AgFeMnO4 in P2/m by r2SCAN+U → mean atomic volume 13 Å3/atom
CeCo4B in P6/mmm by r2SCAN → mean atomic volume 12 Å3/atom [experimental value: volume = 12.53 Å³/atom (diffraction)]